Computed values

Formula, Symmetry, Theory, Remark, Calculated bandgap [eV], experimental value
BiGaO6Te, P312, DD-r²SCANH with spin-orbit coupling, -, 3.7, "band gap = 3.49 eV (298 K, UV-vis diffuse reflectance)"
CdGaSSb, R3m, HSE06, -, 0.9, -
CuGaMg2S4, I-42m, HSE06, -, 3.0, -
rhombohedral dibismuth triselenide, R-3m, r²SCAN+D4, without spin-orbit coupling, 0.7, "band gap = 0.3 eV (quintuple-layer structure, ARPES)"
defect chalcopyrite CdIn2Se4, I-4, HSE06, -, 1.9, "band gap = 1.3 eV (β, indirect, absorption edge)"
PbSb2Te4, R-3m, HSE06, -, 0.6, -
Zn3BeS4, I-42m, HSE06, -, 4.0, -
Ag2ZnSiSe3S, Cm, HSE06, -, 1.5, -
GaGeSe, R-3m, DD-RSH-CAM with spin-orbit coupling, -, 1.2, -
BaYZn3GaO7, P63mc, DD-r²SCANH with spin-orbit coupling, -, 5.2, -
MgPSbSi, I2_12_12_1, DD-RSH-CAM with spin-orbit coupling, -, 1.2, -
Li2SiTe4Zn, I-4, HSE06, -, 2.4, -
B6MgO18Sr6Zr, R-3, HSE06, -, 6.2, -
CuGeHo3S7, P6_3, r²SCAN, 4f levels left out, 2.1, -
HgS2Zn, R3m, an optimally tuned hybrid with spin-orbit coupling, -, 1.7, -
AsCa3P2, P-62m, HSE06, -, 0.9, -
MoSeS (molybdenum sulfoselenide), P-3m1, G0W0 with spin-orbit coupling, -, 1.2, "MoSeS (Janus 1H monolayer, P3m1): optical gap = 1.75 eV (monolayer, 77 K, photoluminescence)"
La2PbTe4, C2/m, HSE06, -, 1.6, -
O8SrTe3, P4_2/m, HSE06, -, 3.7, -
Ba7In3O2, Cmmm, r²SCAN, -, 0.0, -
Mg5S4Se, R-3m, G0W0 with spin-orbit coupling, -, 3.7, -
MgTa2O6 (magnesium ditantalate), Pnma, G0W0 with spin-orbit coupling, -, 5.5, MgTa2O6 (P42/mnm): band gap = 4.28 eV (absorption edge in optical transmission)
AgCl6CrRb2, P-3m1, HSE06, -, 3.3, -
CdTe3Zn2, Cc, HSE06, -, 2.0, -